A (010)-oriented surface of Co4HfZrSi4 in No. 12 (7.5 Å slab) was studied in PW91, where its electron work function equals 4.6 eV. Fe3Ni2 in No. 139 was studied in PET-OMat-S (machine-learned potential), where its formation energy equals 0.0 eV/atom. Within DFT-LDA, Sn substituting for In (site 3 of 4) in In4GaAlAs6 in P3m1 (1 in 12) is found to have an a-axis lattice constant of 4.188 Å, a cell parameter along the c axis of 20.37 Å, an avg. dopant–NN distance (4 neighbors) of 2.614 Å and a ΔV_atom/V_atom of 0.807 %. ordered W0.25Mo0.75O3 in No. 8 was studied in rev-vdW-DF2, where its a-axis lattice constant equals 14.56 Å, its lattice parameter b equals 7.442 Å, its cell parameter along the c axis equals 3.868 Å, its ρ equals 5.406 g/cm3, its mean nearest-neighbour distance equals 1.778 Å and its conventional-cell β equals 103.4 degrees. B_C in Hf4CN3 in No. 221 (1 out of 4) was studied in GGA-PBEsol, where its average DOS within approximately ±0.4 eV of the Fermi level equals 0.262 states/eV per atom. A two-dimensional crystal of α-SnO in No. 129 (3 layers thick) was studied in PBE+D3(BJ), where its cleavage energy equals 0.6 J/m^2. Within r²SCAN, the (110) surface of chalcopyrite AgInS2 in I-42d (8.4 Å film) is found to have a surface energy of 0.4 J/m^2. Sb_In^{0} (next to 1 P and 3 Sb) in In4P2AsSb in No. 160 (32 atoms per supercell) was studied in r²SCAN, where its mean outward relaxation of the nearest neighbours around the defect equals 0.127 Å and its largest displacement of a host atom equals 0.195 Å. Within RPBE, VNbO4 in No. 44 is found to have an average DOS within approximately ±0.2 eV of the Fermi level of 0.173 states/eV per atom, a spin polarization around the Fermi energy of 82.31 % and a max. atomic spin moment ms of 1.582 μ_B. Within HSE06@PBE, a two-dimensional crystal of ordered GaTe0.5Se0.5 in No. 156 (4 layers thick) is found to have a calculated band gap of 1.2 eV. Measurements on GaTe0.5Se0.5 (alloy, monoclinic, C2/m) find a band gap of 1.8 eV (nanostructure, photoluminescence). Within GGA-PBE, Co_Ni in PtNiSi2 in No. 31 (1 out of 8) is found to have an a-axis lattice constant of 3.514 Å, a lattice parameter b of 5.389 Å, a cell parameter along the c axis of 5.847 Å, an avg. dopant–NN distance (10 neighbors) of 2.575 Å and a ΔV_atom/V_atom of -0.324 %. The (11-20) surface of AlTaCSi in R3m (9.1 Å film) was studied in r²SCAN, where its mean nearest-neighbour distance equals 2.154 Å, its slab thickness d between the centres of the outermost atoms equals 7.860 Å and its shortest nearest-neighbor distance equals 1.972 Å.